InGaAl2P4 (space group Amm2), +0.5% biaxial strain in the (001) plane by r2SCAN meta-GGA → d_max from Al to its first coordination shell 2.417 Å, lattice strain perpendicular to the (001) planes -0.494 %
rhombohedral Pb4MgS5 (space group R-3m, no. 166), at 2 GPa by r2SCAN meta-GGA → lowest q = 0 optical phonon frequency ν_opt (minus sign if imaginary) 35.25 cm-1
In2Al5Sb7 (space group R3m) by HSE06 hybrid DFT → calculated Eg (direct) 1.217 eV, hole effective mass mh* harmonically averaged over directions 0.203 m₀
tetragonal FeIn3 (space group P4_2/mnm, no. 136) by HSE06 hybrid DFT (remark: doubtful: a missing or small moment may come from starting with too little spin, or none) → elastic stiffness constant C33 120.9 GPa, elastic stiffness constant C44 68.07 GPa
Y2GaAg (space group Fm-3m) by WC → N(E) within ~0.2 eV of EF 0.826 states/eV per atom, mean Fermi speed 2.458 10⁵ m/s
monoclinic Sr2Ca2Cd2As2SbP (space group Cm, no. 8) by vdW-DF-cx → formation energy -1.02 eV atom⁻¹
rhombohedral LiNa2BiBr6 (space group R3, no. 146) by HSE06 hybrid DFT → calculated E_gap 4.31 eV
hexagonal Cd2InN (space group P6_3/mmc, no. 194) by HSE06 hybrid DFT → N(E) within ~0.2 eV of EF 0.333 states/eV per atom
tetragonal FeSi2 (space group P4/mmm, no. 123) by DFT (PBEsol) → lowest q = 0 optical phonon frequency ν_opt (minus sign if imaginary) 229.7 cm-1
hexagonal RhSn (space group P6_3/mmc, no. 194) by HISS → lowest q = 0 optical phonon frequency ν_opt (minus sign if imaginary) 150.9 cm-1
monoclinic Y4ZrTiZn6 (space group C2/m, no. 12) by DFT (PBEsol) → lowest q = 0 optical phonon frequency ν_opt (minus sign if imaginary) 54.26 cm-1
cubic MgCd3Pt4In4 (space group P-43m, no. 215) by r2SCAN meta-GGA → N(E) within ~0.4 eV of EF 0.403 states/eV per atom, ω_max(Γ) of the simulation cell 234.5 cm-1, ΔE_mix vs. F-43m MgPtIn and F-43m CdPtIn -2.715 meV/atom
tetragonal Cd2HgZnS4 (space group P-4m2, no. 115) by PET-OMAD-S (machine-learned potential) → volume per atom 23.4 A^3/atom
tetragonal KAgAlGaS4 (space group I-4, no. 82) by AK13 → electron band mass 0.45 m₀
rhombohedral Ca2SSe (space group R-3m, no. 166), (0001) in-plane biaxial strain of -0.75% by r2SCAN meta-GGA → volume per atom 24.4 A^3/atom
monoclinic RuGe2 (space group C2/m, no. 12), at 5 GPa by DFT (PBEsol) → calculated E_gap 0.00 eV
orthorhombic BeZn4Se3Te2 (space group Imm2, no. 44), uniaxial ε_[010] = -1.5%, ε⊥ = 0 by DFT (PBEsol) → ε(0) 10.3
4H-SiC (space group P6_3mc, no. 186), at 5 GPa by DFT (PBEsol) (remark: without LO-TO splitting) → maximum zone-center phonon frequency (no LO-TO splitting) 927 cm-1 [observed: SiC (3C (zinc blende), F-43m) at ambient pressure: highest zone-centre phonon 797.5 cm⁻¹ (292 K, FTIR reflectance)]
orthorhombic SiS2 by r2SCAN meta-GGA → calculated Eg (direct) 3.720 eV
cubic In3GaBi4 (space group P-43m, no. 215) by DFT (PBEsol) (remark: doubtful: two programs disagree under PBEsol; metallic, and in good metals electrons carry most of the heat; the lattice part leaves out scattering by electrons, so may be too high) → lattice thermal conductivity at 300 K, averaged over x, y and z 3.026 W m⁻¹ K⁻¹, average lattice thermal conductivity of the isotopically pure crystal at 300 K 3.028 W m⁻¹ K⁻¹
orthorhombic InAlAsSb (space group Pmmn, no. 59) by DFT (PBEsol) → B0 63 GPa
tetragonal CdCu2SiSe4 (space group I-42m, no. 121) by r2SCAN meta-GGA (remark: without LO-TO splitting) → maximum zone-center phonon frequency (no LO-TO splitting) 406 cm-1
rhombohedral Cd3HgTe4 (space group R3m, no. 160), at 0.5 GPa by DFT (PBEsol) → volume per atom 33.8 A^3/atom
tetragonal Hf2Nb2Zn (space group I4/mmm, no. 139) by optB86b-vdW → formation energy -0.11 eV atom⁻¹